{"formula": "Cd3BiI3", "sg": "Pm", "xc": "PET-OMat-S (machine-learned potential)", "remark": "without LO-TO splitting", "maximum zone-center phonon frequency (no LO-TO splitting) [1/cm]": 153}
{"formula": "ZnZrNi2", "sg": "P4/mmm", "case": "on the lattice of MgZrNi2", "xc": "HSE", "remark": "without LO-TO splitting", "maximum zone-center phonon frequency (no LO-TO splitting) [1/cm]": 183}
{"formula": "IrAgCu2Al4", "sg": "Cmm2", "xc": "GGA-PBEsol", "remark": "without LO-TO splitting", "maximum zone-center phonon frequency (no LO-TO splitting) [1/cm]": 395}
{"formula": "Au2SiS3", "sg": "Cmc21", "xc": "HSE06+D3", "remark": "without LO-TO splitting", "maximum zone-center phonon frequency (no LO-TO splitting) [1/cm]": 557}
{"formula": "Hf2PtPd", "sg": "Amm2", "xc": "HSE", "remark": "without LO-TO splitting", "maximum zone-center phonon frequency (no LO-TO splitting) [1/cm]": 172}
{"formula": "HfTiN2O", "sg": "I4mm", "xc": "GGA-PBEsol", "remark": "without LO-TO splitting", "maximum zone-center phonon frequency (no LO-TO splitting) [1/cm]": 811}
{"formula": "Au2In2Sb", "sg": "P-3m1", "xc": "r²SCAN", "remark": "without LO-TO splitting", "maximum zone-center phonon frequency (no LO-TO splitting) [1/cm]": 136}
{"formula": "LaPdCuZn", "sg": "R3m", "case": "biaxially strained by -1.2% in the (11-20) plane", "xc": "r²SCAN", "remark": "without LO-TO splitting", "maximum zone-center phonon frequency (no LO-TO splitting) [1/cm]": 205}
{"formula": "CrB-type TaB", "case": "(001) in-plane biaxial strain of +1.6%, no out-of-plane cell relaxation", "xc": "r²SCAN", "remark": "without LO-TO splitting", "maximum zone-center phonon frequency (no LO-TO splitting) [1/cm]": 606}
{"formula": "ZrTeS4", "sg": "P2/m", "case": "[100]–[010] shear strain: +5.4%", "xc": "rVV10", "remark": "without LO-TO splitting", "maximum zone-center phonon frequency (no LO-TO splitting) [1/cm]": 303}
{"formula": "4H-SnS2", "xc": "rev-vdW-DF2", "remark": "without LO-TO splitting", "maximum zone-center phonon frequency (no LO-TO splitting) [1/cm]": 337, "measured": "SnS2 (P-3m1): highest zone-centre phonon = 339 cm⁻¹ (single crystal, room-temperature far-infrared reflectivity)"}
{"formula": "Mn2CoZn", "sg": "P4mm", "case": "(100) in-plane biaxial strain of +1.5%, no out-of-plane cell relaxation", "xc": "r²SCAN", "remark": "without LO-TO splitting", "maximum zone-center phonon frequency (no LO-TO splitting) [1/cm]": 248}
{"formula": "GaAl5P5As", "sg": "Cm", "xc": "r²SCAN", "remark": "without LO-TO splitting", "maximum zone-center phonon frequency (no LO-TO splitting) [1/cm]": 449}
{"formula": "Heusler NbNi2Sn", "xc": "r²SCAN", "remark": "without LO-TO splitting", "maximum zone-center phonon frequency (no LO-TO splitting) [1/cm]": 188}
{"formula": "rutile-type ZrO2", "sg": "P42/mnm", "xc": "GGA-PBEsol", "remark": "without LO-TO splitting", "maximum zone-center phonon frequency (no LO-TO splitting) [1/cm]": 768, "measured": "ZrO2 (monoclinic, P21/c): highest zone-centre phonon = 757 cm⁻¹ (highest Raman-active mode, Raman spectroscopy)"}
{"formula": "TiCr2SiC4", "sg": "P3m1", "xc": "r²SCAN", "remark": "without LO-TO splitting", "maximum zone-center phonon frequency (no LO-TO splitting) [1/cm]": 753}
{"formula": "GaAl3Sb3As", "sg": "Pmm2", "case": "+1.5% biaxial strain in the (100) plane", "xc": "GGA-PBEsol", "remark": "without LO-TO splitting", "maximum zone-center phonon frequency (no LO-TO splitting) [1/cm]": 334}
{"formula": "MnP-type WP", "case": "biaxially strained by -1% in the (010) plane", "xc": "PET-OMat-S (machine-learned potential)", "remark": "without LO-TO splitting", "maximum zone-center phonon frequency (no LO-TO splitting) [1/cm]": 419}
{"formula": "Ti3Mo2", "sg": "R-3m", "xc": "MACE-MPA-0 (machine-learned potential)", "remark": "without LO-TO splitting", "maximum zone-center phonon frequency (no LO-TO splitting) [1/cm]": 224}
{"formula": "AlHfNbO6", "sg": "P-31c", "xc": "GGA-PBEsol", "remark": "without LO-TO splitting", "maximum zone-center phonon frequency (no LO-TO splitting) [1/cm]": 727}
{"formula": "LiCdAlS3", "sg": "Cm", "xc": "r²SCAN", "remark": "without LO-TO splitting", "maximum zone-center phonon frequency (no LO-TO splitting) [1/cm]": 477}
{"formula": "NaInTe2", "sg": "I4/mcm", "xc": "GGA-PBEsol", "remark": "without LO-TO splitting", "maximum zone-center phonon frequency (no LO-TO splitting) [1/cm]": 188}
{"formula": "TiPd2Sb", "sg": "P4/mmm", "xc": "PET-OMAD-S (machine-learned potential)", "remark": "without LO-TO splitting", "maximum zone-center phonon frequency (no LO-TO splitting) [1/cm]": 234}
{"formula": "Cu2HgZrSe2Te2", "sg": "Fmm2", "xc": "PET-OMat-S (machine-learned potential)", "remark": "without LO-TO splitting", "maximum zone-center phonon frequency (no LO-TO splitting) [1/cm]": 247}
{"formula": "Al2B4N3P3", "sg": "C222", "xc": "GGA-PBEsol", "remark": "without LO-TO splitting", "maximum zone-center phonon frequency (no LO-TO splitting) [1/cm]": 895}
{"formula": "Na2AgInSe2", "sg": "P-6m2", "xc": "r²SCAN", "remark": "without LO-TO splitting", "maximum zone-center phonon frequency (no LO-TO splitting) [1/cm]": 179}
{"formula": "Ba6ZrSe8", "sg": "Fm-3m", "xc": "r²SCAN", "remark": "without LO-TO splitting", "maximum zone-center phonon frequency (no LO-TO splitting) [1/cm]": 168}
{"formula": "ordered Cd0.25Hg0.75O", "sg": "Pm", "case": "biaxially strained by +2% in the (010) plane", "xc": "PET-MAD-S 1.6+D3(BJ) (machine-learned potential)", "remark": "without LO-TO splitting", "maximum zone-center phonon frequency (no LO-TO splitting) [1/cm]": 571}
{"formula": "Cr2Pt3", "sg": "I4/mmm", "xc": "r²SCAN", "remark": "doubtful: it relaxed to a cell whose proportions differ from the given one's by over 8%; without LO-TO splitting", "maximum zone-center phonon frequency (no LO-TO splitting) [1/cm]": 254}
{"formula": "BeCd2ZnS4", "sg": "R3m", "xc": "r²SCAN", "remark": "without LO-TO splitting", "maximum zone-center phonon frequency (no LO-TO splitting) [1/cm]": 608}
{"formula": "wurtzite MgTe", "sg": "P63mc", "case": "uniaxially strained by -2% along [11-20]", "xc": "HSE", "remark": "without LO-TO splitting", "maximum zone-center phonon frequency (no LO-TO splitting) [1/cm]": 267}
{"formula": "ZB GaAs", "case": "uniaxially strained by +2.4% along [111]", "xc": "GGA-PBEsol", "remark": "without LO-TO splitting", "maximum zone-center phonon frequency (no LO-TO splitting) [1/cm]": 261, "measured": "unstrained GaAs (F-43m): highest zone-centre phonon = 267.5 cm⁻¹ (zone-centre TO phonon)"}